Task: estimate the GGA-PBE result for a nanosheet of Mo2WS4TeSe (under an in-plane biaxial strain of -3%) (remark: doubtful).
Answer: electron affinity 3.42 eV

Q: What does PET-MAD-S 1.6 (machine-learned potential) give for AuLaBaSi3 [Amm2, #38]?
A: The volume is 24.1 Å³ per atom.

Q: What does GGA-PBE give for Al2GaYN4 [P3m1, #156]?
A: The calculated smallest direct gap is 2.158 eV.

Q: What does HSE give for chalcopyrite zinc tin phosphide?
A: The calculated smallest direct gap is 1.755 eV.
Experimentally, it has a band gap of 1.45 eV (298 K).

Q: What does GGA-PBEsol give for Ga6P5As [Cm, #8]?
A: The volume is 20.5 Å³ per atom.

Q: What does GGA-PBE give for Al2Cu3Ni3 [R-3m, #166]?
A: The energy of formation is -0.28 eV per atom.

Q: What does GGA-PBEsol give for PbLa3 [Pm-3m, #221]?
A: The density of states within about 0.2 eV of the Fermi level is 1.310 states/eV per atom, the shear modulus (Hill average) is 24.84 GPa, the Young's modulus (Hill average) is 63.16 GPa, the elastic constant C11 is 68.50 GPa, the elastic constant C12 is 34.86 GPa and the elastic constant C44 is 32.26 GPa.

Q: What does PET-OMAD-S (machine-learned potential) give for silver orthoborate [R-3c, #167] (-0.75% (0001) biaxial strain) (remark: doubtful: it relaxed to a cell whose proportions differ from the given one's by over 8%)?
A: The volume is 13.2 Å³ per atom.
When unstrained Ag3BO3 (R-3c) is measured, the volume is 13.59 Å³/atom (diffraction).

Task: estimate the optB88-vdW result for Heusler MnCo2Ti [Fm-3m, #225].
Answer: density of states within about 0.2 eV of the Fermi level 0.492 states/eV per atom, mean Fermi velocity 2.842 10⁵ m/s, spin polarisation near the Fermi level 56.34 %, shear modulus (Hill average) 74.69 GPa, Young's modulus (Hill average) 195.6 GPa and elastic constant C11 238.8 GPa

Task: estimate the HSE03 result for ordered Mg0.875Zn0.125O [Cmmm, #65].
Answer: calculated band gap 5.53 eV

Task: estimate the rigid-ion Morse (force field) result for TiGeSi2O8 [Immm] (-1% biaxial strain in the (100) plane).
Answer: volume 9.0 Å³ per atom

Task: estimate the GGA-PBEsol result for Hg2Pb3Te5 [C2/m, #12].
Answer: energy of formation -0.21 eV per atom

Task: estimate the GGA-PBEsol result for PbGe5C6 [P3m1, #156] (at the lattice parameters of PbSi5C6).
Answer: hole mass (harmonic mean over directions) 0.549 m_e

Q: What does r²SCAN give for NbInBa4O8 [C2/m, #12] (+1% (100) biaxial strain) (remark: doubtful)?
A: The mean electron mass is 2.01 electron masses.

Task: estimate the GGA-PBEsol result for GaAlP2 [Cm] (+1.2% uniaxial strain along [010]) (remark: doubtful).
Answer: mean electron mass 0.33 electron masses

Q: What does PBE+rVV10L give for orthorhombic lanthanum tantalate (+2.4% (001) biaxial strain)?
A: The calculated band gap is 3.12 eV.

Q: What does GGA-PBE give for AlBN2 [R3m, #160] (remark: without LO-TO splitting)?
A: The top optical phonon is 1006 cm⁻¹.

Task: estimate the MACE-MPA-0 (machine-learned potential) result for CuCaOSe [Pmmm, #47].
Answer: energy of formation -1.12 eV per atom

Q: What does GGA-PBE give for ordered PbS0.5Se0.5 [R-3m, #166]?
A: The energy of formation is -0.56 eV per atom.

Task: estimate the HSEsol result for calcium metavanadate [C2/m, #12].
Answer: calculated smallest direct gap 4.372 eV

Q: What does revPBE+D3(BJ) give for a nanosheet of silicon disulfide (at the lattice parameters of GeS2)?
A: The mean electron mass is 0.31 electron masses.

Q: What does GGA-PBEsol give for O3-type sodium chromium disulfide [R-3m, #166]?
A: The mean electron mass is 0.81 electron masses.

Task: estimate the r²SCAN result for TaRu2Al [P4/mmm].
Answer: lowest optical phonon at the zone centre (negative if imaginary) 142.2 cm⁻¹

Q: What does revPBE+SOC give for a sheet of SbP (+3% biaxial strain in its plane) (remark: doubtful)?
A: The electron affinity is 4.02 eV.

Task: estimate the GGA-PBEsol result for ordered Ge0.5Si0.5O2 [P2, #3] (remark: doubtful).
Answer: hole mass (harmonic mean over directions) 4.979 m_e

Q: What does GGA-PBEsol give for rock-salt calcium oxide [Fm-3m, #225]?
A: The mean electronic relative permittivity is 3.847, the long-wavelength refractive index (mean over directions) is 1.961 and the birefringence (extraordinary less ordinary index) is 0.000.
Experiment gives it an electronic permittivity of 3.28 (square of refractive index) and a refractive index of 1.837 (at 600 nm).

Task: estimate the GGA-PBEsol result for Ni5CoFeMn [Pmm2, #25] (+1% equibiaxial strain in (001), other strain components zero).
Answer: mean distance to the nearest neighbour 2.461 Å, shortest distance from Mn to its first shell of neighbours 2.494 Å and longest distance from Mn to its first shell of neighbours 2.513 Å

Task: estimate the MS2 result for TiGeO4 [F-43m, #216] (at the lattice parameters of SiGeO4).
Answer: calculated smallest direct gap 5.710 eV

Task: estimate the GGA-PBEsol result for HfNi5 [F-43m] (at 10 GPa).
Answer: calculated band gap 0.00 eV

Task: estimate the PBE0@PBE result for AlGa2InO6 [R3, #146].
Answer: calculated band gap 5.05 eV

Q: What does MACE-MPA-0 (machine-learned potential) give for NiFe3N [Pm-3m]?
A: The energy of formation is -0.09 eV per atom.

Q: What does GGA-PBEsol give for HfSr2SiO6 [P4/mmm, #123] (at 5 gigapascals)?
A: The lattice constant a is 3.940 Å, the lattice constant c is 7.489 Å, the density is 6.826 g/cm³, the mean distance to the nearest neighbour is 2.014 Å and the mean distance from the Si site to its 6 nearest neighbours is 1.875 Å.